Computed values

Calculations on Ga₂TeSe [P6̄m2, no. 187] (under an applied pressure of 1 GPa) with HSE yield a calculated direct band gap of 0.924 eV. As measured, GaTe0.5Se0.5 (alloy, monoclinic, C2/m) has a band gap of 1.8 eV (nanostructure, photoluminescence). Calculations on V₃MoO₈ [Cm, no. 8] (under an applied pressure of 6 GPa) with vdW-DF-C09 yield a N(E) within ~0.4 eV of EF of 0.409 states/eV per atom. With PET-OMAD-S (machine-learned potential), we obtain for MgCu2Te3 [P3m1] a heat of formation of -0.2 eV per atom. Calculations on CrAu4 [I4/m] with GGA-PBE yield an orientation-averaged ρλ product of 10.97 10⁻¹⁶ Ω m², an in-plane ρλ product of 10.90 10⁻¹⁶ Ω m² and a (ρλ)_c of 11.11 10⁻¹⁶ Ω m². With PET-OMat-S (machine-learned potential), we obtain for Al₃CuPt [I4mm, no. 107] (remark: without LO-TO splitting) a highest optical phonon frequency at Γ of 303 1/cm. With HSE, we obtain for a sheet of VOBrI (on the lattice of NbOBrI) a calculated band gap of 2.2 eV. With SevenNet-0 (machine-learned potential), we obtain for C54 titanium disilicide [Fddd, no. 70] (ε_[010] = +0.75%, uniaxial) a mean atomic volume of 14 Å^3/atom. Experiment gives unstrained TiSi2 (Fddd) a volume of 14.14 Å³/atom (diffraction). Calculations on SnCdO₂ [P4mm, no. 99] (under an applied pressure of 2 GPa) with r2SCAN+D3(BJ) yield a calculated direct band gap of 1.349 eV.